[r²SCAN+U] Co2Sc2O3Se2 in Immm: calculated minimum direct band gap = 2.24 eV
[HSE06] alpha-selenium dioxide: calculated minimum direct band gap = 5.43 eV
[HSE06] LiYS2 in R-3m: calculated minimum direct band gap = 4.01 eV, bandgap calculated with spin–orbit coupling (SOC) = 2.89 eV
[HSE06] CaAl2O(BO3)2 in R-3c: calculated minimum direct band gap = 6.59 eV
[HSE06] CuHg2AlS4 (copper mercury aluminum sulfide) in No. 121: calculated minimum direct band gap = 1.41 eV, bandgap calculated with spin–orbit coupling (SOC) = 1.39 eV
[HSE06] Li3RhH4 in Cmcm: calculated minimum direct band gap = 1.15 eV
[HSE06] IrSb2 (iridium antimonide) in No. 14: calculated minimum direct band gap = 1.07 eV
[HSE06] ordered Sb2Te1.5Se1.5 in No. 160: calculated minimum direct band gap = 0.35 eV
[HSE06] NaSb3O4I2 in No. 38: calculated minimum direct band gap = 2.68 eV
[HSE06] Gd3RuO7 (gadolinium ruthenium oxide) in No. 63: calculated minimum direct band gap = 2.34 eV
[HSE06] LiCoCrO4 (lithium cobalt chromium oxide) in No. 74: calculated minimum direct band gap = 2.09 eV, D_calc = 4.65 g cm⁻³, energy above the convex hull of competing phases = 70 meV per atom
[HSE06] strontium hydroxyfluoride (Sr(OH)F) in No. 11: calculated minimum direct band gap = 6.13 eV
[HSE06] KY5S8 (potassium yttrium sulfide) in No. 12: calculated minimum direct band gap = 3.21 eV, D_calc = 3.26 g cm⁻³, energy above the convex hull of competing phases = 39 meV per atom
[HSE06] Ag2BeSiS4 in No. 7: calculated minimum direct band gap = 3.58 eV
[HSE06] scheelite SrWO4 in I41/a: calculated minimum direct band gap = 6.07 eV, bandgap calculated with spin–orbit coupling (SOC) = 6.03 eV
[HSE06] SrMg2P2 (strontium magnesium phosphide) in No. 164: calculated minimum direct band gap = 2.98 eV
[HSE06] ZnAlSbTe in No. 160: calculated minimum direct band gap = 2.05 eV, bandgap calculated with spin–orbit coupling (SOC) = 1.81 eV
[HSE06] SrBe2N2 (strontium beryllium nitride) in No. 140: calculated minimum direct band gap = 3.18 eV, bandgap calculated with spin–orbit coupling (SOC) = 3.06 eV
[HSE06] RbTe4 in Pbcm: calculated minimum direct band gap = 1.00 eV, bandgap calculated with spin–orbit coupling (SOC) = 0.77 eV
[HSE06] AgNiCo3O8 (silver nickel cobalt oxide) in No. 166: calculated minimum direct band gap = 1.79 eV
[r²SCAN] Sr2MgWO6 in Fm-3m, no spin: calculated minimum direct band gap = 3.38 eV [measured: Sr2MgWO6 (I4/m): band gap = 3.6 eV (powder, diffuse reflectance)]
[HSE06] Ba2S3 (barium sulfide) in No. 109: calculated minimum direct band gap = 2.57 eV
[HSE06] copper metavanadate (CuV2O6) in No. 2: calculated minimum direct band gap = 3.79 eV, D_calc = 3.67 g cm⁻³, energy above the convex hull of competing phases = 2 meV per atom
[HSE06] BeGeAsP in No. 9: calculated minimum direct band gap = 1.71 eV
[HSE06] SrCa3Hf4O12 (strontium calcium hafnium oxide) in No. 6: calculated minimum direct band gap = 6.07 eV, bandgap calculated with spin–orbit coupling (SOC) = 5.99 eV
[HSE06] nickel orthosilicate (Ni2SiO4) in No. 227: calculated minimum direct band gap = 4.98 eV, D_calc = 5.34 g cm⁻³, energy above the convex hull of competing phases = 17 meV per atom [measured: density = 5.35 g/cm³ (spinel)]
[r²SCAN+U] Mg5VO6 (magnesium vanadium oxide) in No. 12: calculated minimum direct band gap = 2.65 eV
[HSEsol] defect chalcopyrite CdIn2Te4 in I-4: calculated minimum direct band gap = 1.65 eV, D_calc = 5.84 g cm⁻³, energy above the convex hull of competing phases = -18 meV per atom [measured: smallest direct gap = 1.25 eV, density = 5.9 g/cm³ (defect chalcopyrite)]
[HSE06] BaSi2O2N2 in No. 60: calculated minimum direct band gap = 4.44 eV
[HSE06] strontium hafnate (SrHfO3) in No. 62: calculated minimum direct band gap = 5.86 eV [measured: SrHfO3 (Pnma): band gap = 6.1 eV (film, spectroscopic ellipsometry)]
[HSE06] lithium niobite (LiNbO2) in No. 194: calculated minimum direct band gap = 2.41 eV
[HSE06] CsCdAs (cesium cadmium arsenide) in No. 129: calculated minimum direct band gap = 0.89 eV